First-principles data

At the r2SCAN level, CrRuIrGa (space group R3m, no. 160) (-1% uniaxial strain along [1-100]) shows a mean transverse strain ε_trans of 0.256 %.
According to MS-B86bl, B2 CaTe has an atomic volume of 30.9 A^3/atom. In the lab, CaTe (Fm-3m) shows a volume of 31.93 Å³/atom (diffraction).
According to SCAN, PdNiInSn (space group P4mm) (-3.6% uniaxial strain along [001], other dimensions held) has a DOS within ~0.2 eV of E_F of 0.358 states/eV per atom and a mean Fermi speed of 6.808 10⁵ m/s.
According to v2-sregTM, MnFe3Si4 (space group R3, no. 146) (+1.6% biaxial strain in the (0001) plane) has a net magnetic moment μ of 0.12 μB/atom.
At the r2SCAN level, HfGe2Si3N8 (space group Pm, no. 6) shows a computed bandgap energy of 3.09 eV.
According to rev-vdW-DF2, SnV2S6 (space group C2/m, no. 12) (spins ferromagnetic) has a net magnetic moment μ of 0.09 μB/atom.
At the PBEsol level, Pd8Ni3Pt (space group P1) (-0.8% uniaxial strain along [100]) shows a DOS within ~0.4 eV of E_F of 1.600 states/eV per atom, a near-E_F spin polarization of -42.53 %, a largest local magnetic moment (spin contribution) of 0.937 Bohr magnetons, a strain-induced change in total energy of 0.392 meV/atom and a uniaxial stress σ (positive in tension) of -1.094 GPa.
According to PBEsol, CaTiCl6 (space group R-3, no. 148) has a c33 of 38.80 GPa, a c44 of 18.89 GPa, a Hill-averaged Poisson ratio of 0.231, a polycrystalline P-wave velocity of 3.719 km s⁻¹, a shear sound speed (polycrystalline) of 2.200 km s⁻¹ and a Θ_D (elastic) of 249.6 K.
At the LDA level, Cu4Cl2IBr (space group I-4) shows an atomic volume of 20.8 A^3/atom.
According to HSE06, MgTe (space group P4_2/mnm, no. 136) has a computed bandgap energy of 3.28 eV. Experiment gives MgTe (zincblende, F-43m) a band gap of 3.4 eV (direct, low temperature).
According to mTASK, Na2CdBr4 (space group Cmmm) (-2.25% uniaxial strain along [001]) has a strong-absorption onset (α = 10 μm⁻¹) of 5.942 eV, a reflectivity at 589 nm of 5.475 %, a real refractive index (589 nm) of 1.611, a k at 589 nm of 0.000, a real refractive index (193 nm) of 2.023 and a k at 193 nm of 0.305.
According to B1WC, Hg3BeS2Se2 (space group Cmm2, no. 35) has a strong-absorption onset (α = 10 μm⁻¹) of 2.454 eV, a reflectivity at 589 nm of 25.42 %, a real refractive index (589 nm) of 3.009, a k at 589 nm of 0.258, a real refractive index (193 nm) of 2.184 and a k at 193 nm of 1.413.
According to PBEsol, Cd4SnO5 (space group R3m, no. 160) (at 8 GPa) has a DOS within ~0.2 eV of E_F of 0.115 states/eV per atom.
At the PBEsol level, ordered Cd0.5Hg0.5S (space group P4/mmm, no. 123) shows an atomic volume of 20.1 A^3/atom.
At the r2SCAN+rVV10 level, PbMg4S3Se2 (space group Imm2, no. 44) (on the lattice of PbCd4S3Se2) shows an electron effective mass m* of 1.31 m_e.
At the SCAN level, MoCl3 (space group Pm-3m) shows an atomic volume of 27.0 A^3/atom. Measurements on MoCl3 (C2/c) find a volume of 22.32 Å³/atom (diffraction).
According to HSE06, ScRuCuSn (space group F-43m, no. 216) (remark: doubtful: it includes the strain energy of another functional's geometry) has a ΔE_f of -0.43 eV atom⁻¹.
According to PBEsol, CsNaBi2Ti4O12 (space group Amm2) (-0.5% biaxial strain in the (001) plane) has an atomic volume of 13.6 A^3/atom.
According to PBEsol, defect chalcopyrite MnGa2Se4 (spins up-down-up-down) has an average nearest-neighbor distance of 2.433 Å.
According to PBEsol, InSb (space group Cmcm, no. 63) (-0.5% biaxial strain in the (010) plane) has an atomic volume of 26.8 A^3/atom. When unstrained InSb (F-43m) is measured, the volume is 34.12 Å³/atom (diffraction).
At the HSE06+D3 level, Mg2Al2Se5 (space group P-3m1, no. 164) (at 3 GPa) shows an electron effective mass m* of 0.37 m_e.
At the MACE-MPA-0+D3(BJ) (machine-learned potential) level, FeGa3 (space group P4_2/mnm, no. 136) (-1.5% uniaxial strain along [100]) shows a strain-induced change in total energy of 1.424 meV/atom and a uniaxial stress σ (positive in tension) of -1.960 GPa.
At the PET-OMat-S (machine-learned potential) level, V5Au7 (space group C2/m, no. 12) shows a modulus of rigidity (Hill average) of 53.78 GPa, a Hill Young's modulus E_H of 142.7 GPa, a Hill-averaged Poisson ratio of 0.326, a polycrystalline P-wave velocity of 3.845 km s⁻¹, a shear sound speed (polycrystalline) of 1.953 km s⁻¹ and a Θ_D (elastic) of 258.4 K.
At the MS-PBEl level, BaFe2SnO6 (space group P4/mmm) shows an atomic volume of 11.9 A^3/atom.
According to optPBE-vdW, Ru4PtNi (space group Cm, no. 8) (Cm order with 38% unlike pairs) (remark: doubtful: it includes the strain energy of another functional's geometry) has a ΔE_f of 0.10 eV atom⁻¹.
According to WC, Ti2Fe (space group I4/mmm, no. 139) (+1.5% biaxial strain in the (110) plane, other dimensions held) has a DOS within ~0.2 eV of E_F of 1.294 states/eV per atom and a mean Fermi speed of 2.270 10⁵ m/s.
According to PBEsol, half-Heusler TiNiGe (space group F-43m) has an atomic volume of 14.6 A^3/atom.
At the PBEsol level, Ti2Ag (space group I4/mmm, no. 139) shows an atomic volume of 16.6 A^3/atom.
At the r2SCAN level, Pb2LaNbO6 (space group C2/m, no. 12) shows an electron effective mass m* of 0.38 m_e.
At the AM05 level, PbZrO3 (space group P21/m) shows an atomic volume of 13.9 A^3/atom. As measured, PbZrO3 (Pbam) has a volume of 14.27 Å³/atom (100 K, diffraction).
According to MS-B86bl, CsCl-type RhIn (+1% uniaxial strain along [111]) has an atomic volume of 16.5 A^3/atom. In experiments on unstrained RhIn (Pm-3m), the volume is 16.32 Å³/atom (diffraction).
According to LDA+U, Cs2MnF5 (space group P4/mmm, no. 123) (remark: not the ground state) has a largest local magnetic moment (spin contribution) of 3.732 Bohr magnetons.